Calculated properties

With r2SCAN+U, we obtain for SrLa2MnO6 (P-1) a volume of 13.6 Å3/atom.

With r2SCAN+U, we obtain for LiSc<sub>4</sub>AlO<sub>8</sub> (F-43m, #216) (no spin) a heat of formation of -3.56 eV/atom.

With r2SCAN+U, we obtain for AgCo(SeO<sub>3</sub>)<sub>2</sub> (R3, #146) a volume of 13.0 Å3/atom.

Calculations on the (110) surface of Y12FeCo4Pb (Immm) with r2SCAN yield a surface energy γ of 1.10 J m-2.

With r2SCAN+rVV10, we obtain for GeSeS<sub>3</sub> (Pbcm, #57) a mass density of 3.12 g/cm3, a signed distance to the hull of all other phases (positive above) of 51 meV/atom and a cohesive energy per atom of 3.39 eV/atom.

Calculations on Cu<sub>2</sub>RuO<sub>3</sub> (R-3m, #166) with r2SCAN yield a mass density of 7.10 g/cm3, a signed distance to the hull of all other phases (positive above) of 218 meV/atom, a cohesive energy per atom of 4.40 eV/atom and a DOS at the Fermi level of 0.46 per eV per atom.

Calculations on monoclinic VO<sub>2</sub> (P2<sub>1</sub>/c, #14) with r2SCAN+U yield a calculated VBM–CBM gap of 0.51 eV. In the lab, it shows a band gap of 0.7 eV (monoclinic M1, approximate, insulating phase below 68 C).

Calculations on Zr<sub>6</sub>MnRu<sub>3</sub>Ga<sub>2</sub>O<sub>2</sub> (Imm2, #44) with r2SCAN+DMFT at 600 K with a fixed double counting, paramagnetic yield an energy gap from paramagnetic DMFT of 0.0 eV, a DMFT local moment μ<sub>loc</sub> (instantaneous) of 3.21 μB and a long-time μ<sub>loc</sub> (DMFT) of 2.86 μB.

Calculations on Ga<sub>2</sub>O<sub>2</sub>(SeO<sub>3</sub>) (P-1, #2) with r2SCAN+rVV10 yield a volume of 12.6 Å3/atom.

With r2SCAN+rVV10, we obtain for CoMnO<sub>3</sub>(OH) (Pc, #7) a mass density of 5.47 g/cm3, a signed distance to the hull of all other phases (positive above) of 29 meV/atom and a cohesive energy per atom of 4.77 eV/atom.

With r2SCAN+rVV10, we obtain for HgCd<sub>2</sub>BeTe<sub>4</sub> (Pmc2<sub>1</sub>, #26) a net spin moment of 0.00 μB/atom.

Calculations on SnMo<sub>2</sub>Se<sub>5</sub> (P1, #1) with r2SCAN+rVV10 yield a heat of formation of -0.67 eV/atom.

With r2SCAN, we obtain for CaY<sub>2</sub>TiO<sub>6</sub> (Cmcm, #63) a net spin moment of 0.00 μB/atom.

With r2SCAN, we obtain for CaAu (Cmcm) a B<sub>0</sub> of 53 GPa.

With r2SCAN+rVV10, we obtain for VNi<sub>3</sub>P<sub>3</sub> (Pmmn, #59) a maximum magnetic moment on an individual atom of 0.98 μB, a net magnetization of 0.00 T and a modulus of the electron spin polarization P(E<sub>F</sub>) of 0.00 %.

Calculations on Pr<sub>3</sub>Ni<sub>4</sub>As<sub>4</sub> (Immm, #71) with r2SCAN (remark: 4f moments left out) yield a net spin moment of 0.00 μB/atom.

With r2SCAN, we obtain for LaIn3O6 (Pmc21) a mass density of 7.22 g/cm3, a signed distance to the hull of all other phases (positive above) of 72 meV/atom and a cohesive energy per atom of 5.07 eV/atom.

With r2SCAN, we obtain for Ca<sub>2</sub>C<sub>2</sub>Te (C2/m, #12) a mass density of 3.43 g/cm3, a signed distance to the hull of all other phases (positive above) of 85 meV/atom and a cohesive energy per atom of 5.16 eV/atom.

Calculations on Cu<sub>6</sub>In (Imma, #74) with r2SCAN yield a net spin moment of 0.00 μB/atom.

With r2SCAN+rVV10, we obtain for ZrAu<sub>2</sub>AsP (P2<sub>1</sub>/m, #11) a volume of 17.7 Å3/atom.

Calculations on YCu<sub>3</sub>Ge<sub>2</sub> (P-3m1, #164) with r2SCAN yield a net spin moment of 0.00 μB/atom.

With r2SCAN+rVV10, we obtain for MgScSbO<sub>5</sub> (C2/c, #15) a mass density of 4.90 g/cm3, a signed distance to the hull of all other phases (positive above) of 43 meV/atom and a cohesive energy per atom of 5.59 eV/atom.

With r2SCAN, we obtain for Ti<sub>2</sub>O<sub>3</sub> (Immm, #71) a volume of 10.5 Å3/atom. In the lab, Ti2O3 (R-3c) shows a volume of 10.44 Å³/atom (diffraction).

Calculations on Fe2IrB2 (P4/mbm) with r2SCAN yield a maximum magnetic moment on an individual atom of 2.71 μB, a net magnetization of 0.00 T, a modulus of the electron spin polarization P(E<sub>F</sub>) of 0.00 % and an energy of the lowest non-ferromagnetic order relative to the ferromagnetic state of -28 meV per magnetic atom.

Calculations on a (01-11) slab of ZrNb<sub>3</sub>Fe<sub>8</sub> (P3m1, #156) with r2SCAN yield a surface energy γ of 2.64 J m-2.

Calculations on Au2RuSe3 (C2/m) with r2SCAN+rVV10 yield a mass density of 9.03 g/cm3, a signed distance to the hull of all other phases (positive above) of 245 meV/atom, a cohesive energy per atom of 3.80 eV/atom and a DOS at the Fermi level of 0.42 per eV per atom.

With r2SCAN+rVV10, we obtain for NbP<sub>2</sub>Se<sub>7</sub> (F222, #22) a mass density of 4.40 g/cm3, a signed distance to the hull of all other phases (positive above) of 11 meV/atom and a cohesive energy per atom of 3.63 eV/atom.

Calculations on Ni2NbSi (Pnma) with r2SCAN yield a net spin moment of 0.00 μB/atom.

With r2SCAN, we obtain for Pt<sub>9</sub>Si (P-62m, #189) a heat of formation of -0.14 eV/atom.

With r2SCAN+rVV10, we obtain for AuSbF<sub>2</sub> (P1, #1) a net spin moment of 0.00 μB/atom.

Calculations on PbCuO<sub>2</sub> (P-3m1, #164) with r2SCAN+U+rVV10 yield a heat of formation of -0.90 eV/atom.

With HSEsol, we obtain for perovskite BaZrS3 (Pnma) a calculated VBM–CBM gap of 1.37 eV. In experiments on it, the band gap is 1.92 eV (single crystal, 295 K, band-to-band photoluminescence).